Computed values

[r2SCAN+rVV10] Lu2HgSe4 (space group Fd-3m, cubic): formation energy per atom = -1.55 eV/atom
[HSE06 hybrid DFT] LuHfTaO6 (space group Cm): computed band gap = 5.05 eV
[r2SCAN+U] Mg2CoMn3O6 (space group C2/m): crystal density = 5.00 g/cm^3, decomposition energy ΔEd (compound minus competing phases) = 23 meV per atom
[r2SCAN+U+rVV10] CsMnF4 (space group P-62m, hexagonal): magnetization M = 0.00 Bohr magnetons per atom
[DFT (PBE)] Li2BaZnAs2 (space group C2/m, monoclinic): formation energy per atom = -0.80 eV/atom
[DFT (PBE)] K3BiS4 (space group I-43m, cubic): formation energy per atom = -0.77 eV/atom
[r2SCAN meta-GGA] ScMnCo (space group Imma): mean atomic volume = 15.0 Å³/atom
[r2SCAN+rVV10] Tl2SrSnTe4 (space group I-42m, tetragonal): compression modulus = 24 GPa
[r2SCAN meta-GGA] PdPb2Bi (space group Cmce, orthorhombic), NSP calculation: mean atomic volume = 26.7 Å³/atom
[diffusion Monte Carlo on cohesion (with LDA's fixed nodes)] NaSc2O2N (space group P-3m1, trigonal): cohesive energy E_coh from diffusion quantum Monte Carlo = 6.04 eV/atom
[r2SCAN meta-GGA] Hf2TiNi9 (space group R-3m): magnetization M = 0.00 Bohr magnetons per atom
[HSE06 hybrid DFT] LiSrSb (space group Pnma, orthorhombic): computed minimum vertical gap between the valence and conduction bands = 1.18 eV
[DFT (PBE)] CsSbS2 (space group C2/c, monoclinic): formation energy per atom = -0.76 eV/atom
[r2SCAN meta-GGA] VMn2P (space group Fm-3m, cubic): crystal density = 7.53 g/cm^3, crystal binding energy relative to isolated atoms = 3.98 eV/atom, electronic DOS g(EF) = 0.21 per eV per atom
[r2SCAN meta-GGA] CaIrCd2 (space group Cmcm, orthorhombic): compression modulus = 71 GPa
[r2SCAN meta-GGA] Fe4BeSi4 (space group I4mm, tetragonal) (remark: the magnetic order is undecided): magnetization M = 0.00 Bohr magnetons per atom
[HSE06 hybrid DFT] ordered GeTe0.75Se0.25 (space group R3m, rhombohedral): computed minimum vertical gap between the valence and conduction bands = 0.48 eV
[r2SCAN+rVV10] CsSnVSe4 (space group P21): magnetization M = 0.00 Bohr magnetons per atom
[r2SCAN+rVV10] RbNi2P2 (space group C2/c, monoclinic): mean atomic volume = 19.5 Å³/atom
[r2SCAN meta-GGA] Mg3Au (space group P213, cubic): magnetization M = 0.00 Bohr magnetons per atom
[r2SCAN meta-GGA] Fe3Ni3Si2 (space group R3m, rhombohedral): magnetization M = 0.00 Bohr magnetons per atom
[RPBE against the same mixture] TlHgF3 (space group Pm-3m), compare: mixture: RPBE formation energy with respect to the mixture of competing phases = 17 meV per atom
[DFT (PBE)] KAsF6 (space group Fm-3m, cubic): crystal density = 2.14 g/cm^3, decomposition energy ΔEd (compound minus competing phases) = -208 meV per atom, crystal binding energy relative to isolated atoms = 3.77 eV/atom
[HSE06 hybrid DFT] BP2 (space group Cmc21): computed minimum vertical gap between the valence and conduction bands = 1.36 eV
[r2SCAN meta-GGA] Fe7CdN2 (space group P4/mmm, tetragonal): mean atomic volume = 11.5 Å³/atom
[r2SCAN+U] La3FeO5 (space group Cm, monoclinic): crystal density = 5.81 g/cm^3, decomposition energy ΔEd (compound minus competing phases) = 129 meV per atom
[HSEsol] stishovite (SiO2) (space group P42/mnm, tetragonal): computed minimum vertical gap between the valence and conduction bands = 7.99 eV, crystal density = 4.36 g/cm^3 [experimental value: optical gap 8.75 eV (single crystal, 290 K, optical absorption threshold), density 4.3 g/cm³ (stishovite, approximate value)]
[r2SCAN+U] Mn3O4 (space group Cmmm, orthorhombic): maximum magnetic moment on an individual atom = 4.22 μB, net magnetization = 0.00 T, energy advantage of parallel spin alignment over the best alternative arrangement = -36 meV per magnetic atom [experimental value: Mn3O4 (body-centred tetragonal, I41/amd): saturation magnetisation 0.274 T (0 K); Mn3O4 (hausmannite, I41/amd): ordered moment 4.34 μB (for Mn, 4.7 K, tetrahedral A site)]
[r2SCAN+rVV10] YTeI (space group Pmmn): computed band gap = 1.67 eV
[PBEsol+DMFT at 600 K] V3O5(OH) (space group Cm, monoclinic), double counting: following, kelvin: 600: magnetic-ion contribution to the states at the poorer edge of the DMFT gap (0 if there is no gap or a wide band sets it) = 0.0 %
[DD-r2SCANH with spin-orbit coupling] Lu2Hf4O11 (space group Cm, monoclinic): computed band gap = 6.88 eV
[r2SCAN meta-GGA] TiTaNi4 (space group P4/mmm, tetragonal), element: H: avg. E_bind of interstitial H = 0.16 eV/atom, volumetric strain ΔV/V0 due to filling with H = 2.8 %, moles of H atoms taken up per mole of host formula units = 1, ΔE vs. competing phases (H-filled host) = 93 meV per atom, magnitude of the volume change per added H atom = 2.1 Å³